First-principles data

γ-TiCu, under biaxial strain of +1.5% in the (110) plane by r2SCAN meta-GGA -> volume 14.4 Å³ per atom [expt.: unstrained TiCu (P4/nmm): volume = 14.22 Å³/atom (diffraction)]
MnFeB₂ (manganese iron boride) [Amm2, No. 38] by DFT (PBEsol) -> density of states within about 0.2 eV of the Fermi level 0.561 states/eV per atom, mean Fermi velocity 2.919 10⁵ m/s, spin polarisation near the Fermi level -30.18 %, largest spin moment on one atom 1.594 μB
In2Al2As3Sb [Amm2] by r2SCAN meta-GGA -> hole mass (harmonic mean over directions) 0.147 m_e
Sc₂HfGa₅ intermetallic [I4mm, No. 107] by HSE06 hybrid DFT -> density of states within about 0.2 eV of the Fermi level 0.288 states/eV per atom